Calculated properties

Experimentally, Bi2Te3 (R-3m) has a highest zone-centre phonon of 134 cm⁻¹ (tetradymite, Raman spectroscopy).
Q: What does revPBE give for rhombohedral bismuth telluride (R-3m) (remark: it relaxed far from the starting structure; without LO-TO splitting)?
A: The highest phonon wavenumber at q = 0 (without LO–TO splitting) is 138 1/cm.

In the lab, Ba2Cu3O4Cl2 (I4/mmm) shows a volume of 19.10 Å³/atom (diffraction).
Task: estimate the AM05 result for Ba2Cu3O4Cl2 (I4/mmm).
Answer: volume per atom 19.4 A^3/atom

Q: What does HSE06 give for CoNb2O6 (Pbcn) (on the r2SCAN+U structure) (remark: on the structure from r²SCAN+U, of the electrons alone, at long wavelengths)?
A: The refractive index n is 2.22 and the birefringence is 0.117.

When GaP (F-43m) is measured, a = 5.451 Å (cubic, 300 K).
Task: estimate the revPBE+D3 result for zinc blende gallium phosphide (F-43m).
Answer: a 5.420 angstrom

Measurements on NaAlGe (P4/nmm) find a = 4.163, c = 7.415 Å (anti-PbFCl type, tetragonal, XRD).
Q: What does HSE06 give for NaAlGe (P4/nmm)?
A: The a is 4.163 angstrom and the length of lattice vector c is 7.371 angstrom.

As measured, Cd12Ge17B8O58 (P-4) has a = 14.928, c = 4.697 Å (293 K, diffraction).
Q: What does HSEsol give for Cd12Ge17B8O58 (P-4)?
A: The a is 14.842 angstrom and the length of lattice vector c is 4.675 angstrom.

Q: What does revPBE+D3 give for V2CAs MAX phase?
A: The magnetic moment per atom is 0.00 μ_B/atom.

In experiments on ZnO (P63mc), the bulk modulus is 142.6 GPa (wurtzite, x-ray diffraction under pressure).
Q: What does HSE06+D3 give for B4 zinc oxide?
A: The bulk modulus K is 153 GPa.

Task: estimate the rVV10 result for BaMn2Sb2 (I4/mmm).
Answer: formation energy from the elements -0.34 eV atom⁻¹

In experiments on Rb(H2SeO3)(HSeO3) (P212121), the volume is 13.84 Å³/atom (diffraction).
Task: estimate the revPBE result for Rb(H2SeO3)(HSeO3) (P2_12_12_1).
Answer: volume per atom 17.4 A^3/atom

In experiments on GeS2 (phase not stated), the formation enthalpy is -125.4 kJ/mol (298 K).
Task: estimate the optB88-vdW result for orthorhombic germanium disulfide (Fdd2).
Answer: formation energy from the elements -0.34 eV atom⁻¹

Q: What does PBE+D3 give for Na2Zn3(SeO3)4 (C2/c)?
A: The a is 12.165 angstrom, the unit-cell parameter b is 6.696 angstrom, the length of lattice vector c is 14.753 angstrom and the lattice angle β is 90.58 deg.